First-principles data

At the r²SCAN level, B1 Be1 W1 in Cmcm shows a bulk modulus B of 240 GPa.
According to r2SCAN+rVV10, Bi1 Sn1 Te1 in P-3m1 has a bulk modulus B of 28 GPa.
According to r2SCAN+U, Cu3 O4 Pd1 in Cmmm has a bulk modulus B of 169 GPa.
At the r²SCAN level, Nd2 O6 Ti1 V1 in P21/c shows a bulk modulus B of 181 GPa.
At the r²SCAN level, Ba1 Co2 Ge2 in I4/mmm shows a bulk modulus B of 58 GPa.
According to r2SCAN+U, Mo1 O5 Si1 V1 in C2/c has a bulk modulus B of 183 GPa.
At the r²SCAN level, Co7 Ge2 in C2/m shows a bulk modulus B of 183 GPa.
At the r2SCAN+rVV10 level, Bi1 Fr5 H2 in Ibam shows a bulk modulus B of 10 GPa.
According to GGA-PBEsol, Cr1 Nb1 Sn4 in F222 has a bulk modulus B of 92 GPa.
At the r²SCAN level, Al3 Ge1 Pd4 in R3 shows a bulk modulus B of 161 GPa.
At the r2SCAN+rVV10 level, Bi1 Br3 Cd3 in Pm shows a bulk modulus B of 17 GPa.
According to r2SCAN+rVV10, In1 Se1 in R-3 has a bulk modulus B of 20 GPa. Experiment gives In1 Se1 (3-layer polytype, R3m) a bulk modulus of 35 GPa (ultrasonic measurement).
At the r2SCAN+rVV10 level, Th2GeTe in R-3m shows a bulk modulus B of 84 GPa.
According to r²SCAN, Fe3CoAs4 in Pm has a bulk modulus B of 94 GPa.
At the r²SCAN level, H3 Ni1 Pd11 Tl4 in P4/mmm shows a bulk modulus B of 147 GPa.
According to r²SCAN, B1 Mn3 in P21/m has a bulk modulus B of 100 GPa.